SrRh2P2 (P3_221), neutral rhodium self-interstitial, 30 atoms per supercell, pure elements as reference / DFT (r2SCAN) / formation energy E_f: 1.3 eV
Ti2Ir2CoCuAl2 (P-4m2), neutral cobalt vacancy defect, 32-atom supercell / PBEsol+DMFT / largest lasting magnetic moment of any d shell in the paramagnetic regime: 0.728 μ_B / maximum equal-time d-shell moment: 1.564 μ_B
(001) Lu2Pt surface (Pnma), 12.7 Å thin film / DFT (PBEsol) / near-Fermi-level density of states (DOS, window half-width ≈ 0.2 eV): 0.974 states/eV per atom
Sc2Ge2Se5 (Cm) / DFT (PBEsol) / θD from the mean sound velocity: 304.0 K
AgAlS2 (P3m1) / evGW@r²SCAN / computed largest Eg near the Fermi energy: 3.155 eV / computed occupied-unoccupied gap: 3.155 eV [experimental value: AgAlS2 (I-42d): band gap = 3.19 eV (single crystal, 300 K, thermoreflectance)]
TaMoFe4, (10-10)-cut slab, ~8 Å thick / DFT (r2SCAN) (remark: doubtful) / near-Fermi-level density of states (DOS, window half-width ≈ 0.2 eV): 1.014 states/eV per atom / DOS spin polarization near EF: -7.52 % / maximum local spin moment: 2.810 μ_B
Ir7SbSi10 (Pm), middle pair / SCAN+rVV10 / near-Fermi-level density of states (DOS, window half-width ≈ 0.4 eV): 0.194 states/eV per atom
(010) PdNiSn4 surface (P2_1/c), 10.4 Å thin film / DFT (r2SCAN) / work function Φ: 4.3 eV